Computed values

We ran DFT (LDA) on ScZr₄Al (Cmmm) (remark: doubtful: it includes the strain energy of another functional's geometry) and found that its E_f is -0.17 eV/atom. We ran DFT-PBEsol on body-centered cubic Li and found that its average DOS within approximately ±0.4 eV of the Fermi level is 0.486 states/eV per atom. When ordered VS₀.₅Se₀.₅Te (R3m) is calculated with rVV10, the E_f is -0.52 eV/atom. We ran r²SCAN+D3(BJ) on HfTi2Se6 (R-3) and found that its crystal density is 6.007 g/cc, its average distance from each atom to its closest neighbor is 2.571 Å, its cell parameter a is 6.261 Å, its c-axis length is 18.27 Å and its mean distance d_avg of the 6 nearest atoms from the Hf site is 2.641 Å. When Pb₂MgSnTe₄ (R3m) ((112̄0)-plane biaxial strain: +1%) is calculated with CHGNet 0.3.0 (machine-learned potential), the volume is 33.0 Å³/atom. We ran r²SCAN+D3(BJ)-ATM on InNbO₄ (F4̄3m) and found that its volume is 29.3 Å³/atom. Measurements on InNbO4 (P2/c) find a volume of 11.96 Å³/atom (diffraction). We ran vdW-DF-cx on YIrP (P6̄2m) (remark: doubtful: it includes the strain energy of another functional's geometry) and found that its E_f is -1.19 eV/atom. We ran PBEsol+SOC on PbPtS3Te (P3m1) and found that its average DOS within approximately ±0.2 eV of the Fermi level is 0.361 states/eV per atom. We ran WC on NbPtAl₂ (P4/mmm) (under uniaxial strain of +0.75% in the [001] direction) and found that its average DOS within approximately ±0.2 eV of the Fermi level is 0.453 states/eV per atom, its ⟨vF⟩ is 4.319 10⁵ m/s, its elastic strain energy is 0.141 meV per atom and its applied uniaxial stress (σ > 0 for tension) is 0.252 GPa. We ran DFT-PBEsol on YScIn2N4 (R3m) and found that its cell parameter a is 3.313 Å, its c-axis length is 31.92 Å, its crystal density is 6.887 g/cc, its average distance from each atom to its closest neighbor is 2.309 Å, its minimum first-shell coordination distance d_min of Sc is 2.251 Å and its maximum first-shell Sc–neighbour separation r_max is 2.308 Å. When Sr2PCl (R-3m) (on the lattice of Ba2PCl) is calculated with HSE06@PBE, the computed Eg^dir is 2.279 eV. We ran DFT (LDA) on CoSn2 (I4/mcm) and found that its average DOS within approximately ±0.4 eV of the Fermi level is 0.527 states/eV per atom. When MgZrTiO5 (Cmc21) is calculated with SevenNet-0+D3(BJ) (machine-learned potential), the transverse wave speed cT in a polycrystalline solid is 3.764 km/s and the elastic-constant Debye temperature TD is 540.5 K. When VW (Fd3̄m) ((111)-plane biaxial strain: -0.75%) is calculated with DFT-PBEsol, the average DOS within approximately ±0.2 eV of the Fermi level is 0.861 states/eV per atom, the ⟨vF⟩ is 5.278 10⁵ m/s, the elastic strain energy is 1.542 meV per atom and the mean in-plane stress (negative in compression) is -2.222 GPa. When AuGeAs₂ (C2/m) ((010) plane strained biaxially by +1.5%, remaining dimensions unchanged) is calculated with MVS, the average DOS within approximately ±0.2 eV of the Fermi level is 0.306 states/eV per atom and the ⟨vF⟩ is 9.157 10⁵ m/s. We ran BLYP on tetragonal Pt₂Si ((100)-plane biaxial strain: -2.4%) and found that its lowest q = 0 optical phonon frequency ν_opt (minus sign if imaginary) is 121.7 1/cm.